Computed values

Q: What does PBEsol give for Zn5Se3STe (Cm)?
A: The atomic volume is 23 A^3/atom.

Task: estimate the PBEsol result for ZrFe4Au (F-43m) ((001) biaxial strain, ε = -0.5%).
Answer: atomic volume 13 A^3/atom

Q: What does PBEsol give for BaWS4 (I4_1/a)?
A: The atomic volume is 27 A^3/atom.

Q: What does PET-OMat-S (machine-learned potential) give for NbW2Mo9 (Immm) ((010) biaxial strain, ε = -0.75%)?
A: The atomic volume is 16 A^3/atom.

Q: What does sX-LDA give for SnZnSe2 (P6_3mc)?
A: The atomic volume is 27 A^3/atom.

Q: What does MS-B86bl give for Lu2BiSbO6 (R3) (remark: doubtful: this method may have relaxed the cell to another structure than the given one)?
A: The atomic volume is 17 A^3/atom.

Q: What does MS-B86bl give for Ga4NP2As (I-42m)?
A: The atomic volume is 18 A^3/atom.

Q: What does MACE-MPA-0 (machine-learned potential) give for BiTaO4 (P2/c)?
A: The atomic volume is 14 A^3/atom.
As measured, BiTaO4 (Pnna) has a volume of 13.72 Å³/atom (diffraction).

Task: estimate the PBEsol result for Cs3KPb4O6 (R3).
Answer: atomic volume 25 A^3/atom

Task: estimate the HSE06 result for YbHgSn (P6_3mc) ((0001) biaxial strain, ε = +2%).
Answer: atomic volume 27 A^3/atom

Task: estimate the PBEsol result for Sr2PdAl3 (P-6m2).
Answer: atomic volume 26 A^3/atom

Task: estimate the r2SCAN+rVV10 result for Ba3Mn2O5 (Immm) (remark: not the ground state).
Answer: atomic volume 16 A^3/atom

Q: What does SevenNet-0 (machine-learned potential) give for Y2NO (C2/m)?
A: The atomic volume is 14 A^3/atom.

Task: estimate the r2SCAN result for ScTi2Si2 (P4/mbm).
Answer: atomic volume 16 A^3/atom

Task: estimate the CAM-B3LYP result for In4GeSb2Se (I-42m).
Answer: atomic volume 32 A^3/atom

Q: What does PBEsol give for ω-Fe (remark: doubtful)?
A: The atomic volume is 10 A^3/atom.
In the lab, Fe (Im-3m) shows a volume of 11.78 Å³/atom (298 K, diffraction).

Task: estimate the r2SCAN result for TiIr2 (Cmmm).
Answer: atomic volume 15 A^3/atom

Task: estimate the PBEsol result for NaMgBN2 (I-4m2).
Answer: atomic volume 15 A^3/atom

Task: estimate the r2SCAN result for Sc4RhIn (P4/mmm).
Answer: atomic volume 21 A^3/atom

Q: What does PBEsol give for Mg3NBi (Pm-3m) (at a pressure of 20 GPa)?
A: The atomic volume is 14 A^3/atom.

Q: What does SevenNet-0 (machine-learned potential) give for Zr2O (Pnnm) (remark: doubtful: it relaxed to a cell whose proportions differ from the given one's by over 8%)?
A: The atomic volume is 16 A^3/atom.

Q: What does r2SCAN give for ZnSeF (C2)?
A: The atomic volume is 21 A^3/atom.

Task: estimate the LDA result for Al5P2As3 (I-4m2) ((110) biaxial strain, ε = +1%).
Answer: atomic volume 22 A^3/atom

Q: What does rMS-RPBEl give for Co2Si (P-62m)?
A: The atomic volume is 11 A^3/atom.
When Co2Si (Pnma) is measured, the volume is 10.89 Å³/atom (diffraction).

Q: What does r2SCAN give for chalcopyrite BeGeN2 ((001) biaxial strain, ε = +1.6%)?
A: The atomic volume is 9 A^3/atom.

Task: estimate the PBEsol+D3 result for CO2 (P4_2/mnm) (at a pressure of 4 GPa).
Answer: atomic volume 11 A^3/atom
Experiment gives CO2 (Pa-3) at ambient pressure a volume of 14.82 Å³/atom (150 K, diffraction).

Q: What does PBEsol give for BaRh2Sn (R-3m)?
A: The atomic volume is 25 A^3/atom.

Task: estimate the HSE06 result for TaGe (P3m1).
Answer: atomic volume 18 A^3/atom

Q: What does Tersoff (force field) give for 15R-SiC (ε_[11-20] = +1.6%, uniaxial)?
A: The atomic volume is 10 A^3/atom.
As measured, unstrained SiC (P3m1) has a volume of 10.34 Å³/atom (diffraction).

Task: estimate the SCAN+rVV10 result for TaPd2 (Immm).
Answer: atomic volume 15 A^3/atom
Experimentally, it has a volume of 15.36 Å³/atom (diffraction).

Task: estimate the BEEF-vdW result for SrAuSn (P4/nmm).
Answer: atomic volume 30 A^3/atom
As measured, SrAuSn (Pnma) has a volume of 25.91 Å³/atom (diffraction).

Q: What does HSE06 give for Si5Ge3Sn2 (R3m) (at 1 GPa)?
A: The atomic volume is 23 A^3/atom.